DFT results

AM05, Reuss's bound, as under hydrostatic pressure run on diopside (CaMgSi2O6) [C2/c] finished: bulk modulus = 94 GPa [expt.: bulk modulus 112.93 GPa (diopside, single crystal, 298 K, adiabatic, Hill average from single-crystal constants, Brillouin scattering)]
HSE06+D3 run on BeAl2O4 [Pnma] finished: lattice constant a = 9.319 Å, lattice constant b = 5.427 Å, lattice constant c = 4.389 Å [expt.: a = 9.396, b = 5.471, c = 4.424 Å (298 K, diffraction, on the paper's own axes)]
B3LYP run on perovskite potassium trifluoromagnesate finished: highest phonon at Γ with LO-TO splitting = 535 cm⁻¹
vdW-DF2 run on PdCrO2 delafossite finished: energy of formation = -1.68 eV per atom
PBE0 run on Br2 La1 S2 Sb1 [P21/c, monoclinic] finished: lattice constant a = 8.745 Å, lattice constant b = 9.295 Å, lattice constant c = 18.552 Å, cell angle β = 103.13 degrees
AM05 run on rock-salt vanadium(III) nitride [Fm-3m, cubic] finished: isotropic shear modulus = 172 GPa, isotropic Young's modulus = 443 GPa, isotropic Poisson's ratio = 0.287, elastic constant C11 = 686 GPa, elastic constant C12 = 177 GPa, elastic constant C13 = 177 GPa [expt.: shear modulus 159 GPa (isotropic average), Young's modulus 380 GPa (cubic, 298 K); VN (Fm-3m): Poisson's ratio 0.256 (film, VRH average of measured elastic constants), C11 533 GPa (film, line-focus acoustic microscopy); VN (cubic, Fm-3m): C12 142 GPa (epitaxial single-crystal film on MgO(001), 2.6 um thick, SAW velocity directional variation)]
BEEF-vdW run on RbCoF3 [Pm-3m] finished: lattice constant a = 4.236 Å [expt.: a = 4.127 Å (cubic perovskite)]
PBE+D3 run on B15 Na1 [Imma, orthorhombic] finished: volume = 7.7 Å³ per atom [expt.: volume 7.92 Å³/atom (diffraction)]
BEEF-vdW run on trieuropium tetrasulfide [I-43d, cubic] finished: spin moment of Eu = 6.52 μB
HSE06+D3 run on Ge1 Li2 Zn1 [F-43m, cubic] finished: calculated least direct gap = 1.85 eV
HSE06 hybrid DFT run on β-iron monoboride finished: volume = 8.8 Å³ per atom [expt.: volume 8.23 Å³/atom (300 K, diffraction)]
GGA-PBEsol run on skutterudite iridium triantimonide finished: volume = 25.0 Å³ per atom [expt.: volume 24.73 Å³/atom (diffraction)]